Calculations on BaAlP2O8 (P-3m1) with MACE-MPA-0 (machine-learned potential) yield a formation energy per atom of -2.72 eV/atom.

With HISS, we obtain for NiAs-type SnCu ((0001) in-plane biaxial strain of +1%) a lowest optical-branch frequency at the BZ center (negative for an imaginary mode) of 93.38 cm⁻¹.

With DFT (PBEsol), we obtain for Ta₂NbRu₆Pt₃ (C2/m, no. 12) (at a pressure of 2 GPa) (remark: without LO-TO splitting) an ω_max(Γ) of 241 cm⁻¹.

Calculations on AlAs (-1.5% [110] uniaxial strain) with DFT (r2SCAN) yield an atomic volume of 22.7 A^3/atom. Experimentally, unstrained AlAs (F-43m) has a volume of 22.67 Å³/atom (diffraction).

With DFT (r2SCAN), we obtain for LiCu₃ (Pm3̄m, no. 221) a N(E) within ~0.2 eV of EF of 0.331 states/eV per atom.

With DFT (LDA), we obtain for MoAlB₄ (P6/mmm, no. 191) (-2.4% [11̄00] uniaxial strain) a N(E) within ~0.2 eV of EF of 0.359 states/eV per atom, a strain energy of 9.041 meV per atom and a longitudinal stress in uniaxial tension (+) or compression (−) of -14.25 GPa.

With hybrid DFT (HSE06), we obtain for HfNi₂Si₂ (I4/mmm, no. 139) (at a pressure of 20 GPa) a calculated energy band gap of 0.00 eV.

With SCAN, we obtain for ordered PbGe₀.₅Si₄.₅ (P3m1, no. 156) an atomic volume of 22.9 A^3/atom.

Calculations on BiRhF₆ (R3̄, no. 148) with DFT (r2SCAN) yield a hole effective mass (harmonic mean over directions) of 2.708 m_0, a Hill-averaged shear modulus GH of 17.05 GPa, an E_VRH of 41.86 GPa, an elastic stiffness constant C11 of 40.01 GPa and an elastic stiffness constant C12 of 6.50 GPa.

With hybrid DFT (HSE06), we obtain for CaLa₂CoNi (Pm, no. 6) an atomic volume of 26.2 A^3/atom.

With DFT (r2SCAN), we obtain for Y₂HfN₃ (I4/mmm, no. 139) a formation energy per atom of -1.94 eV/atom.

Calculations on Ga₂AlAsS₃ (Cm, no. 8) with PET-OMAD-S (machine-learned potential) yield an elastic Debye temperature θD of 294.8 K.

With HISS, we obtain for Hf2ZrIn (P4/mmm) (remark: without LO-TO splitting) an ω_max(Γ) of 175 cm⁻¹.

With vdW-DF-C09, we obtain for Hg₂Zn₃SSe₄ (R3m, no. 160) ((112̄0) in-plane biaxial strain of +1.2%) a calculated energy band gap of 0.00 eV.

Calculations on TiNi₂Ga (P4/mmm, no. 123) with AM05 yield a N(E) within ~0.2 eV of EF of 0.822 states/eV per atom and a mean carrier speed at the Fermi energy of 2.661 10⁵ m/s.

With hybrid DFT (HSE06), we obtain for Gd₃GaO (Pm3̄m, no. 221) (-1.2% [001] uniaxial strain) (remark: not the ground state) a magnetic moment per atom of 4.51 μB per atom.

Calculations on Sr₂K₂NiO₂Se₂ (I4/mmm, no. 139) with DFT (PBEsol) (remark: doubtful) yield a largest single-site spin moment (m_max) of 0.972 Bohr magnetons.

Calculations on BaCaCuGe (R3m, no. 160) with SOGGA11 yield a calculated energy band gap of 0.00 eV.

Calculations on PtSBr₂ (P2₁/m, no. 11) ((100) in-plane biaxial strain of -1%) with hybrid DFT (HSE06) yield a calculated energy band gap of 2.11 eV.

With r2SCAN-L, we obtain for RhPt2 (P-3m1) an atomic volume of 15.2 A^3/atom.

Calculations on Na₂SrAsF (P4/mmm, no. 123) with hybrid DFT (HSE06) yield a formation energy per atom of -1.66 eV/atom.

With r2SCAN+rVV10, we obtain for LaSI (R-3m) a calculated energy band gap of 2.81 eV.

With r2SCAN+SOC, we obtain for ZrTaFe2 (P4/mmm) a magnetic moment per atom of 0.35 μB per atom.

Calculations on GeSn9 (R3m) with PET-OMat-S (machine-learned potential) (remark: without LO-TO splitting) yield an ω_max(Γ) of 200 cm⁻¹.